Calculated properties

## La3SnB (space group Pm-3m)
r2SCAN+rVV10 results
total magnetic moment per atom: 0.00 μB per atom

## K4ZnP2 (potassium zinc phosphide) (space group R-3m)
r2SCAN+rVV10 results
cell volume per atom: 33.4 Å³ per atom
experiment: volume 34.53 Å³/atom (diffraction)

## LiMgCl3 (lithium magnesium chloride) (space group C2/m)
r2SCAN+rVV10 results
cell volume per atom: 20.1 Å³ per atom

## wulfenite (PbMoO4) (space group I41/a)
r2SCAN+rVV10 results
total magnetic moment per atom: 0.00 μB per atom